Computed values

HSE06 with spin-orbit coupling run on tetragonal SnZnNa2S4 finished: calculated energy band gap = 3.1 eV [experimental value: band gap = 3.1 eV (tetragonal)]
r²SCAN+U run on cavoite (V3CaO7) finished: calculated energy band gap = 2.3 eV
r²SCANh run on SnHf2O6 (Pbcn) finished: calculated energy band gap = 5.5 eV
r²SCAN+rVV10 run on K5CuSb2 (R-3m) finished: calculated energy band gap = 1.3 eV
HSE06 run on Ti2Ca3O7 (I4/mmm) finished: calculated energy band gap = 3.4 eV [experimental value: Ti2Ca3O7 (Cmc21): band gap = 3.94 eV (single crystal, 300 K, optical absorption)]
HSE06 run on Li2C12ICl (P3) finished: calculated energy band gap = 0.1 eV
r²SCANh run on hexagonal CdLiBO3 finished: calculated energy band gap = 3.6 eV
HSE06 run on Sn2TlCsTe6 (P31) finished: calculated energy band gap = 1.5 eV
r2SCAN run on ZrHf2O6 (P-62m) finished: calculated energy band gap = 2.7 eV
r²SCAN+rVV10 run on Ta2O2N (P-3m1) finished: calculated energy band gap = 0.0 eV
r²SCAN+rVV10 run on Hg2HfF6 (C2/c) finished: calculated energy band gap = 2.6 eV
r2SCAN run on Gd8C8Br3 (Pmm2) finished: calculated energy band gap = 0.0 eV
HSE06 run on AgCsF2 (R-3m) finished: calculated energy band gap = 4.4 eV
HSE06+D3 run on GaI3 (P63/mmc) finished: calculated energy band gap = 2.8 eV
HSE06 run on CdSiAs2 (C222) finished: calculated energy band gap = 1.1 eV [experimental value: CdSiAs2 (chalcopyrite, I-42d): band gap = 1.55 eV]
HSE06 run on LaAuS2 (P21/c) finished: calculated energy band gap = 2.5 eV
HSE06 run on TaLi3O4 (I-42m) finished: calculated energy band gap = 7.0 eV [experimental value: TaLi3O4 (alloy, Fm-3m): band gap = 4.65 eV]
HSE06 run on BeCu2S2 (Ibam) finished: calculated energy band gap = 1.5 eV
HSE06 run on Mg2LiSi (Fm-3m) finished: calculated energy band gap = 0.0 eV
HSE06 run on GaNa3P2 (Ibam) finished: calculated energy band gap = 1.8 eV
PBE run on Ta2Ho3B10 (C2/m) (remark: 4f levels left out) finished: calculated energy band gap = 0.0 eV
HSE06 run on α-PbF2 (Pnma) finished: calculated energy band gap = 5.5 eV [experimental value: PbF2 (cubic, Fm-3m): band gap = 5.0 eV]
r2SCAN run on Zn3Li2NaP3 (R3m) finished: calculated energy band gap = 1.4 eV
r2SCAN run on Al2Au2Th (P4/nmm) finished: calculated energy band gap = 0.0 eV